Simulation summary

cubic lithium scandium rhodium antimonide LiScRhSb (space group F-43m)
functional: r2SCAN50
volume: 16 Å³ per atom

rhombohedral Al3B2N3P2 (space group R3m)
functional: optPBE-vdW
volume: 12 Å³ per atom

Zr3TiO (space group Pm-3m)
functional: HSEsol+SOC
volume: 17 Å³ per atom

rock salt cadmium sulfide (space group Fm-3m), -0.5% (110) biaxial strain
functional: HISS
volume: 20 Å³ per atom
experiment: unstrained CdS (F-43m): volume 24.81 Å³/atom (diffraction)

tetragonal Ti-Pd-Sn compound TiPd2Sn (space group P4/mmm)
functional: vdW-DF-cx
volume: 17 Å³ per atom

tetragonal Ag-Cu-In compound Ag2CuIn (space group I4/mmm)
functional: DFT-PBEsol
volume: 16 Å³ per atom

Sc3N2 (space group P-3m1)
functional: DFT-HSE06
volume: 14 Å³ per atom

tetragonal Rh-Pt-Al compound RhPt2Al3 (space group P4/mmm)
functional: DFT (LDA)
volume: 14 Å³ per atom

monoclinic ordered Ac2NOBr0.5Cl0.5 (space group Cm)
functional: DFT-r2SCAN
volume: 24 Å³ per atom

cubic barium titanium tantalum oxide Ba2TiTaO6 (space group Fm-3m)
functional: DFT (LDA)
volume: 13 Å³ per atom

cubic Mg-Ti-Rh-Tl compound MgTiRhTl (space group F-43m)
functional: DFT-PBEsol
volume: 17 Å³ per atom

tetragonal ordered Sc0.5Al0.5N (space group P4/nmm), at 1.5 GPa
functional: SOGGA
volume: 10 Å³ per atom

cubic ordered Mg0.25Cd0.75S (space group P-43m)
functional: MS2
volume: 25 Å³ per atom

trigonal calcium magnesium antimonide CaMg2Sb2 (space group P-3m1)
functional: DFT-PBEsol
volume: 28 Å³ per atom
experiment: volume 28.51 Å³/atom (diffraction)

rhombohedral calcium lanthanum tantalum oxide Ca2LaTaO6 (space group R-3)
functional: optB88-vdW
volume: 15 Å³ per atom

tetragonal Ge2Sn (space group I-4m2)
functional: DFT (LDA)
volume: 26 Å³ per atom

orthorhombic Ta-W-Mo compound TaW3Mo4 (space group Pmmm), +0.75% (100) biaxial strain
functional: PET-OMat-S (machine-learned potential)
volume: 16 Å³ per atom

MgSnBr6 (space group R-3), +1.5% biaxial strain in the (0001) plane
functional: DFT-r2SCAN
volume: 29 Å³ per atom

rhombohedral Pt-Sn-Pb compound Pt6SnPb5 (space group R32), -0.75% (0001) biaxial strain
functional: rev-vdW-DF2
volume: 23 Å³ per atom

MoSiGe (space group P3212), at 3 GPa
functional: PET-OMat-S+D3(BJ) (machine-learned potential)
volume: 14 Å³ per atom

β-Y2Si2O7 (space group C2/m), +1% biaxial strain in the (001) plane
functional: DFT-r2SCAN
volume: 13 Å³ per atom
experiment: unstrained Y2Si2O7 (C2/m): volume 12.92 Å³/atom (280 K, diffraction)

trigonal gallium aluminum nitride GaAl2N3 (space group P-3m1)
functional: DFT (LDA)
volume: 9 Å³ per atom

tetragonal Zn-Li compound ZnLi3 (space group I4/mmm)
functional: DFT (LDA)
volume: 15 Å³ per atom

trigonal O6RuSrTe (space group P312), uniaxial strain ε = -2.4% along [0001]
functional: DFT-HSE06
volume: 14 Å³ per atom

B19 PtV
functional: DFT-PBEsol
volume: 14 Å³ per atom
experiment: PtV (P4/mmm): volume 14.08 Å³/atom (diffraction)

tetragonal Sc-Li-Ga compound Sc2LiGa (space group I4/mmm)
functional: DFT-r2SCAN
volume: 19 Å³ per atom

BaHgAsH (space group P4/nmm), -1% biaxial strain in the (001) plane
functional: DFT-r2SCAN
volume: 23 Å³ per atom

orthorhombic Zr-Ir-Pt-Ni compound ZrIrPtNi (space group Pmmm)
functional: rMS-RPBEl
volume: 15 Å³ per atom

cubic indium phosphide (space group F-43m)
functional: WC
volume: 25 Å³ per atom
experiment: volume 25.41 Å³/atom (diffraction)

MoNb5N6 (space group P-6m2)
functional: DFT-PBEsol
volume: 10 Å³ per atom

rhombohedral scandium zinc oxide Sc2ZnO4 (space group R3m), at 8 GPa
functional: PET-OMat-S (machine-learned potential)
volume: 12 Å³ per atom

orthorhombic titanium hafnium germanide TiHf2Ge6 (space group C222)
functional: DFT-PBEsol
volume: 17 Å³ per atom